First-principles data

Task: estimate the B3LYP result for Tl4Ta2S11 (P-1).
Answer: computed band gap 2.87 eV

Task: estimate the B3LYP result for stannite Cu2ZnGeSe4 (I-42m).
Answer: computed band gap 0.91 eV
Experiment gives Cu2ZnGeSe4 (phase not stated) a band gap of 1.63 eV (direct).

Task: estimate the vdW-DF2 result for chalcopyrite AgGaSe2 (I-42d).
Answer: computed band gap 0.00 eV
As measured, it has a band gap of 1.83 eV (chalcopyrite, 300 K).

Task: estimate the PBE0 result for KY(TeO3)2 (Pnma) (on the r2SCAN structure).
Answer: computed band gap 4.97 eV

Task: estimate the HSEsol result for rhombohedral Sb2Te3.
Answer: computed band gap 0.34 eV
As measured, it has a band gap of 0.3 eV (300 K).

Q: What does r²SCAN give for Cs2ZnGe3Se8 (P212121)?
A: The computed band gap is 1.78 eV.
In experiments on it, the band gap is 2.31 eV (orthorhombic).

Task: estimate the CAM-B3LYP result for Cu2ZnSiS4 (Pmn21) (on the r2SCAN structure).
Answer: computed band gap 5.52 eV
In the lab, Cu2ZnSiS4 (Pmn21) shows a band gap of 3.04 eV (orthorhombic, wurtzite-derived).

Task: estimate the G₀W₀@r²SCAN result for SrMgSnSe4 (Fdd2) (on the r2SCAN+rVV10 structure).
Answer: computed band gap 3.43 eV
Experimentally, SrMgSnSe4 (orthorhombic) has a band gap of 1.8 eV.

Q: What does vdW-DF-cx give for HoCoO3 (Pnma) (remark: 4f levels left out)?
A: The computed band gap is 0.39 eV.

Q: What does CAM-B3LYP give for Bi7O5F11 (C2) (on the r2SCAN structure)?
A: The computed band gap is 8.25 eV.
Measurements on it find a band gap of 4.05 eV (UV-vis diffuse reflectance).

Task: estimate the B3LYP result for CuSO4·5H2O (P-1).
Answer: computed band gap 4.07 eV

Task: estimate the r²SCAN result for 1T-SnSe2 (P-3m1).
Answer: computed band gap 0.99 eV
In experiments on it, the band gap is 1.02 eV.

Task: estimate the HSE06 result for hexagonal YMnO3 (P63cm) (on the r2SCAN+U structure).
Answer: computed band gap 2.61 eV
Experiment gives it an optical gap of 1.35 eV (powder, absorption edge).

Q: What does r²SCAN+rVV10 give for Tl2CdSnSe4 (I-42m)?
A: The computed band gap is 0.92 eV.
As measured, it has a band gap of 1.32 eV (300 K, optical absorption).

Q: What does PBE give for Li2In2GeSe6 (Cc)?
A: The computed band gap is 1.19 eV.
When it is measured, the band gap is 2.3 eV.

Task: estimate the HSE06 result for orthorhombic LaFeO3 (Pnma).
Answer: computed band gap 3.64 eV

Task: estimate the HSE06 result for Ba2TiO4 (P21/c).
Answer: computed band gap 5.76 eV

Task: estimate the optB88-vdW result for CsB3O5 (P212121).
Answer: computed band gap 5.53 eV
As measured, it has an optical gap of 7.42 eV (absorption edge).

Q: What does G₀W₀@r²SCAN give for half-Heusler LiZnP (on the r2SCAN structure)?
A: The computed band gap is 2.14 eV.
Experiment gives it a band gap of 2.04 eV (half-Heusler).

Q: What does G₀W₀@r²SCAN, plus r²SCAN's shift by spin-orbit coupling give for Ba2YInSe5 (Cmc21) (on the r2SCAN+rVV10 structure)?
A: The computed band gap is 2.42 eV.
Experiment gives Ba2YInSe5 (Cmc21) a band gap of 2.31 eV (powder, diffuse reflectance).

Task: estimate the evGW0 result for monoclinic Ga2O3 (on the r2SCAN structure).
Answer: computed band gap 5.12 eV
Experimentally, it has a band gap of 4.9 eV (monoclinic).

Q: What does PBE0 give for rocksalt SmTe (4f electrons in the valence, on the r2SCAN+U structure)?
A: The computed band gap is 1.51 eV.
In experiments on it, the band gap is 0.63 eV.

Task: estimate the AM05 result for chalcostibite CuSbS2.
Answer: computed band gap 0.67 eV
Measurements on it find a band gap of 1.5 eV (approximate).

Task: estimate the G₀W₀@HSE06 result for monoclinic TlGaSe2 (C2/c) (on the r2SCAN+rVV10 structure).
Answer: computed band gap 2.43 eV
When TlGaSe2 (C2/c) is measured, the band gap is 1.95 eV (monoclinic, indirect).